* Cd2HfAlPd4 (space group P4/mmm), 1 + 1 superlattice: PBEsol mean atomic volume 16.2 Å3/atom
* Co2Ti2SiGe (space group Pmc21), (4,4) superlattice: HSEsol mean atomic volume 12.7 Å3/atom
* TiZrNi2 (space group P-1), (4,4) superlattice: PBEsol mean atomic volume 14.8 Å3/atom
* Cu3Pt (space group I4/mmm): PET-OMat-S (machine-learned potential) mean atomic volume 12.9 Å3/atom
* Pd2Pt2W (space group C2/m): EAM (force field) mean atomic volume 15.5 Å3/atom
* Bi4TeSeS (space group R-3m), (2,2) superlattice: rVV10 mean atomic volume 32.4 Å3/atom
* InSc2S (space group P63/mmc): r2SCAN mean atomic volume 21.0 Å3/atom
* MgSrPF (space group P4/nmm): WC mean atomic volume 19.4 Å3/atom
* SnTi3 (space group Pm-3n): HSE03 mean atomic volume 17.8 Å3/atom
* Ni2YSi2 (space group P4/nmm): MACE-MPA-0 (machine-learned potential) mean atomic volume 15.0 Å3/atom; vs experiment: Ni2YSi2 (I4/mmm): volume 14.97 Å³/atom (diffraction)
* AgCuPd4La4 (space group Pmma), (2,2) superlattice: PBEsol mean atomic volume 23.0 Å3/atom
* ZnMg3SeSTe2 (space group Pm), (2,2) superlattice: PET-MAD-S 1.6 (machine-learned potential) mean atomic volume 27.7 Å3/atom